First-principles data

When WSr2O5 (Pna21) is measured, the band gap is 4.0 eV (powder, UV-vis diffuse reflectance).
Task: estimate the r²SCAN result for WSr<sub>2</sub>O<sub>5</sub> [Pna2<sub>1</sub>, no. 33].
Answer: computed E<sub>g</sub> (direct) 3.46 eV

Q: What does HSE06 give for CuBaSbSe<sub>3</sub> [Cmcm, no. 63]?
A: The computed E<sub>g</sub> (direct) is 1.32 eV.

In experiments on MoTe2 (P63/mmc), the smallest direct gap is 1.06 eV (spectroscopic ellipsometry).
Q: What does HSE06 give for 2H-MoTe<sub>2</sub> [P6<sub>3</sub>/mmc, no. 194]?
A: The computed E<sub>g</sub> (direct) is 1.43 eV.

In the lab, AgSbO3 (Fd-3m) shows a band gap of 2.3 eV (powder, spectroscopic ellipsometry).
Q: What does HSE06 give for ilmenite AgSbO<sub>3</sub> [R-3, no. 148]?
A: The computed E<sub>g</sub> (direct) is 1.85 eV.